| crystal | space group | case | measured | theory | result |
|---|---|---|---|---|---|
| Au11Ga20K | P-3m1 | - | - | r2SCAN+rVV10 | formation energy -0.2 eV/atom |
| RhSbSe | Pmn2_1 | - | RhSbSe (pyrite-type derivative): density = 8.56 g/cm³ (298 K, ordered, X-ray density) | r2SCAN meta-GGA | density 8.09 g/cm³; energy above competing phases 13 meV/atom; cohesive energy 4.13 eV/atom; states at Fermi level 0.06 per eV per atom |
| Al6Au2Pt | Immm | wavelength: 633, thickness: 10 | - | DFT (PBEsol) | redness a* 34; yellowness b* 17; chroma C* 39; share of sunlight that a flat surface absorbs 26 %; transmittance of daylight through a film 10 nm thick 69 %; width of the hyperbolic range of photon energy 0.00 eV |
| kesterite copper zinc silicon selenide | - | temperature: 300, mass of: Si, mass: 72.6 | - | Boltzmann equation in r2SCAN, with Si's mass set to 72.6 | mean lattice thermal conductivity at 300 K by the Boltzmann equation in r2SCAN, with one element's mass changed 5.41 W/(m K); lattice thermal conductivity in its best direction at 300 K by the Boltzmann equation in r2SCAN, with one element's mass changed 5.57 W/(m K); lattice thermal conductivity in its worst direction at 300 K by the Boltzmann equation in r2SCAN, with one element's mass changed 5.33 W/(m K); ratio of the best direction's lattice thermal conductivity to the worst's at 300 K by the Boltzmann equation in r2SCAN, with one element's mass changed 1.05; mean lattice thermal conductivity with one isotope of each element at 300 K by the Boltzmann equation in r2SCAN, with one element's mass changed 5.45 W/(m K); mean width of the phonons, as a share of their frequency, at 300 K by the Boltzmann equation in r2SCAN, with one element's mass changed 2.33 % |
| As3Ge2Sb | Pbam | - | - | r2SCAN+rVV10 | bulk modulus 29 GPa |
| Cs2GeSnTe4 | P2_1/c | - | - | HSE06 hybrid DFT | computed least direct gap 1.81 eV |
| B2IrLaRu | F222 | - | - | r2SCAN meta-GGA | bulk modulus 188 GPa |
| BaLa2MnSe5 | I4/mcm | - | - | r2SCAN meta-GGA | computed band gap 1.4 eV |
| CaGeTe2 | R-3m | - | - | r2SCAN, of the electrons alone, at long wavelengths | birefringence 0.476; refractive index 3.471 |
| BaCeO3 (barium cerate) | Pnma | - | - | r2SCAN meta-GGA | bulk modulus 120 GPa |
| AsInSe | Pnma | - | - | rev-vdW-DF2 | magnetic moment 0.0 μB/atom |
| CuLiSi | P6_3/mmc | - | - | r2SCAN meta-GGA | density 4.24 g/cm³; energy above competing phases 73 meV/atom; cohesive energy 3.53 eV/atom; states at Fermi level 0.24 per eV per atom |
| Ta2Zr | P-3m1 | - | - | r2SCAN+D4 | shear modulus 41 GPa; Young's modulus 113 GPa |
| GeNb | Pnma | - | - | r2SCAN meta-GGA | formation energy -0.2 eV/atom |
| In7Ir9S24 | C2/m | - | - | HSE06 hybrid DFT | computed band gap 1.5 eV |
| GeSn3 | Pmc2_1 | - | - | r2SCAN meta-GGA | density 5.56 g/cm³; energy above competing phases 45 meV/atom; states at Fermi level 0.03 per eV per atom |
| CaP2Si | I-42d | - | - | a learned potential, harmonic, on a structure that the potential relaxed and DFT didn't | lowest optical phonon at Γ (negative if imaginary) by a learned potential 76 cm⁻¹; highest phonon at Γ without the LO shift by a learned potential 521 cm⁻¹; lowest phonon among the waves that double the cell (negative if imaginary) by a learned potential -74 cm⁻¹; most imaginary phonon (negative, or 0 if there is none) by a learned potential -74 cm⁻¹; top of the phonon spectrum by a learned potential 558 cm⁻¹ |
| Dy2Sn2O7 (dysprosium stannate) | Fd-3m | temperature: 300 | - | Boltzmann equation in PET-OMat, on a structure that the potential relaxed and DFT didn't | share of the lattice thermal conductivity that is tunnelling between modes at 300 K by the Boltzmann equation in a learned potential 21.87 %; share of the heat-carrying phonons' scattering that is by four-phonon collisions at 300 K by the Boltzmann equation in a learned potential 13.0 %; free path beyond which half of the heat is carried at 300 K by the Boltzmann equation in a learned potential 16.1 nm; lattice thermal conductivity along a at 300 K by the Boltzmann equation in a learned potential 2.49 W/(m K); lattice thermal conductivity along b at 300 K by the Boltzmann equation in a learned potential 2.49 W/(m K); lattice thermal conductivity along c at 300 K by the Boltzmann equation in a learned potential 2.49 W/(m K) |
| InS3Sb(001) | Pnma | - | - | r2SCAN meta-GGA | ionization potential 6.2 eV |
| Ga2Ge2SSe | R3m | - | - | r2SCAN+D4 | formation energy -0.5 eV/atom |
| IrPtSc2 | P4/mmm | - | - | r2SCAN meta-GGA | formation energy -1.2 eV/atom |
| (H3O)NO3 | R3 | - | - | the Bethe-Salpeter equation for an X-ray absorption spectrum (on r2SCAN's bands) | cross-section at the first peak of the N K edge by the Bethe-Salpeter equation 7.32 Mb |
| As2TeS2 | C2 | - | - | r2SCAN+rVV10 | density 3.89 g/cm³; cohesive energy 3.00 eV/atom |
| LuVNi2SnGe | P-4m2 | - | - | HSE06 hybrid DFT | density 8.40 g/cm³ |
| Ni3GaH | Pm-3m | - | - | r2SCAN meta-GGA | density 8.88 g/cm³; energy above competing phases -32 meV/atom; cohesive energy 4.12 eV/atom; states at Fermi level 0.26 per eV per atom |
| MoOsB4 | P-6m2 | - | - | r2SCAN meta-GGA | density 9.90 g/cm³; energy above competing phases 71 meV/atom; cohesive energy 6.73 eV/atom; states at Fermi level 0.28 per eV per atom |
| B3BeO2Sc4 | P-6m2 | - | - | r2SCAN meta-GGA | shear modulus 136 GPa; Young's modulus 322 GPa |
| LaPt2Si2 | I4/mmm | - | - | r2SCAN meta-GGA | volume 18 Å³/atom |
| Cs2InSb2 | Cmcm | temperature: 300 | - | r2SCAN+rVV10 | lattice thermal conductivity along c at 300 K by the Boltzmann equation in r2SCAN 0.27 W/(m K) |
| ZrTiO4 (zirconium titanate) | Pc | - | ZrTiO4 (alloy, Pbcn): band gap = 3.65 eV (diffuse reflectance at room temperature) | HSE06 hybrid DFT | computed least direct gap 4.66 eV |
| Nb6IrAl | Pm-3 | (111) surface | - | r2SCAN meta-GGA | work function 3.8 eV |
| ScSi | Pnma | spin-orbit: if heavy | - | r2SCAN meta-GGA | resistivity at 300 K of a square wire 8 nm wide in r2SCAN, with any correction for spin-orbit coupling 15.0 μΩ cm |